Be2PN3 in Cmc21, +1.5% uniaxial strain along [001], other dimensions held; optB86b-vdW; theoretical Eg (direct): 5.141 eV
VCu2 in Cmcm, #63; DFT-r2SCAN; volume: 12.1 Å³ per atom
CaScCu2Ge2 in P-3m1, #164; SevenNet-0 (machine-learned potential); E_f: -0.61 eV atom⁻¹
Pt8Sn in I4/mmm, #139; PET-OMat-S (machine-learned potential); arithmetic mean of the Voigt and Reuss shear moduli: 37.80 GPa; Hill-averaged Young's modulus: 107.3 GPa; second-order elastic constant C11: 299.8 GPa; second-order elastic constant C12: 162.6 GPa; second-order elastic constant C13: 205.8 GPa; second-order elastic constant C33: 244.0 GPa
CdPdNiIn in F-43m, on the lattice of MgPdNiIn; DFT-PBEsol; density of states within about 0.2 eV of the Fermi energy: 0.452 states/eV per atom; average Fermi velocity: 7.898 10⁵ m/s; maximum site-projected spin moment: 0.000 Bohr magnetons; ħω_p (directional average): 7.174 eV; ρ0λ averaged over transport directions: 7.986 10⁻¹⁶ Ω m²
In4GaBP6 in C222, #21; DFT-r2SCAN (remark: without LO-TO splitting); ω_max(Γ): 550 cm⁻¹
indium sulphide in Imm2, #44, uniaxially strained by +1% along [100]; PBEsol+D3(BJ); volume: 24.1 Å³ per atom [expt.: unstrained In2S3 (R-3c): volume 21.83 Å³/atom (diffraction)]
In2Ga3AsBi4 in R3m; DFT-HSE06; volume: 32.7 Å³ per atom
wurtzite InAs in P63mc, +1% uniaxial strain along [11-20]; DFT-PBEsol; lowest zone-center optical phonon frequency (negative if imaginary): 38.19 cm⁻¹
distrontium silicate in I4/mmm, #139; MACE-MPA-0 (machine-learned potential) (remark: without LO-TO splitting); ω_max(Γ): 579 cm⁻¹
Pb5HgSe6 in C2/m, #12; DFT-PBEsol; lowest zone-center optical phonon frequency (negative if imaginary): 24.69 cm⁻¹
HfZr4 in I4/m, #87; r2SCAN+SOC; density of states within about 0.2 eV of the Fermi energy: 1.418 states/eV per atom
BaCuYSe3 in P21/m; HSEsol; theoretical bandgap energy: 1.37 eV
TaWS3Se in P3m1; RPA@r2SCAN; E_f: -0.99 eV atom⁻¹
Na2HOBr in P21/m, #11; DFT-r2SCAN; effective mass of electrons: 0.38 mₑ
La2Rh4NiPtB2 in I4/mmm, #139; DFT-HSE06; second-order elastic constant C33: 299.0 GPa; second-order elastic constant C44: 46.34 GPa; Hill-averaged Poisson ratio: 0.338; speed of sound (longitudinal, polycrystalline): 4.987 km/s; polycrystalline transverse sound velocity: 2.469 km/s; θD^el: 333.3 K
Br2ICl in C2/m, #12, (001) plane strained biaxially by +3%, remaining dimensions unchanged; HSE06+D3 (remark: without LO-TO splitting); ω_max(Γ): 277 cm⁻¹
CsRb2YI6 in R3, #146; rev-vdW-DF2; E_f: -1.79 eV atom⁻¹
Mg3Hf2ZrIr3In3 in Imm2; DFT-HSE06; E_f: -0.59 eV atom⁻¹
Ta2WVC4 in Amm2; DFT-PBEsol; bulk elastic modulus: 318 GPa
LiVCoAl in F-43m, #216, (001) plane strained biaxially by +2.4%, remaining dimensions unchanged; B1WC; theoretical Eg (direct): 1.470 eV; E_strain: 14.05 meV atom⁻¹; average in-plane stress (tensile positive): 8.181 GPa
BaCaAgAu2 in I-4m2, #119; LDA+SOC; density of states within about 0.2 eV of the Fermi energy: 0.460 states/eV per atom
Pt4AlGa3Ge4 in P-43m, #215, uniaxially strained by -2% along [001]; DFT-r2SCAN (remark: without LO-TO splitting); ω_max(Γ): 284 cm⁻¹
Zr2VW in R-3m, #166; PBEsol+SOC; net spin moment: 0.00 μB per atom
Mg2Zn3S2Te3 in Imm2; DFT-r2SCAN; hole conductivity effective mass (directional harmonic mean): 0.468 mₑ; maximum phonon frequency at Γ (simulation cell): 344.7 cm⁻¹
Sc2RuCo in P4/mmm, #123; DFT-PBEsol; second-order elastic constant C13: 90.53 GPa; second-order elastic constant C33: 248.7 GPa; second-order elastic constant C44: 53.86 GPa; Hill-averaged Poisson ratio: 0.305; speed of sound (longitudinal, polycrystalline): 5.807 km/s; polycrystalline transverse sound velocity: 3.073 km/s
TaZrVN3 in P-6, #174, same cell size and shape as TaNbVN3; BEEF-vdW; density of states within about 0.2 eV of the Fermi energy: 0.388 states/eV per atom
CaAg2GeS4 in I222; PET-OMat-S (machine-learned potential); lowest zone-center optical phonon frequency (negative if imaginary): 28.65 cm⁻¹
MgAgCu in P4/nmm, #129; DFT-HSE06; density of states within about 0.2 eV of the Fermi energy: 0.262 states/eV per atom
LaTi2GaC in P4/mmm, #123; DFT-PBEsol; E_f: -0.22 eV atom⁻¹
In5GaAsP3Sb2 in P1; HISS; hole conductivity effective mass (directional harmonic mean): 0.145 mₑ; mixing energy relative to In5GaP4Sb2 and In5GaAs4Sb2 in the C222 structure: 1.436 meV atom⁻¹
ZrAuGa2 in P4/mmm, #123; DFT-PBEsol; density of states within about 0.2 eV of the Fermi energy: 0.360 states/eV per atom; average Fermi velocity: 6.411 10⁵ m/s; arithmetic mean of the Voigt and Reuss shear moduli: 55.55 GPa; Hill-averaged Young's modulus: 145.8 GPa; second-order elastic constant C11: 189.1 GPa; second-order elastic constant C12: 112.2 GPa